Q: What does HSE06+D3(BJ) give for chalcopyrite As₂SnZn?
A: The theoretical Eg (direct) is 0.730 eV.
In experiments on it, the band gap is 0.7 eV.

Task: estimate the PBEsol result for wurtzite AgI (P = 1 GPa).
Answer: theoretical Eg (direct) 1.233 eV
Experimentally, AgI (P63mc) at ambient pressure has a band gap of 2.8 eV.

Q: What does LDA give for Al₂GaP₂Sb [P3m1] (uniaxial [0001] strain of +3%) (remark: doubtful: the gap is so narrow that the bands may be crossed or inverted)?
A: The theoretical Eg (direct) is 0.341 eV.

Q: What does HSE06 give for cubic antiperovskite Ca₃NSb?
A: The theoretical Eg (direct) is 1.123 eV.

Task: estimate the PBEsol result for ZnO [F-43m] (+1.5% biaxial strain in the (001) plane).
Answer: theoretical Eg (direct) 0.546 eV
Experimentally, unstrained ZnO (zinc blende, F-43m) has a band gap of 3.27 eV.

Q: What does PBE+D3 give for delafossite AgInO₂ [R3̄m] (under biaxial strain of +1.2% in the (0001) plane)?
A: The theoretical Eg (direct) is 1.091 eV.
Measurements on unstrained AgInO2 (3-layer polytype, R-3m) find a smallest direct gap of 3.0 eV (powder, diffuse reflectance).

Q: What does PBE0@PBE give for zinc-blende SeZn [F4̄3m]?
A: The theoretical Eg (direct) is 3.072 eV.
Measurements on SeZn (F-43m) find a band gap of 2.8 eV (bulk).

Task: estimate the HSE06 result for SrMg2Bi2 [P-3m1].
Answer: theoretical Eg (direct) 1.117 eV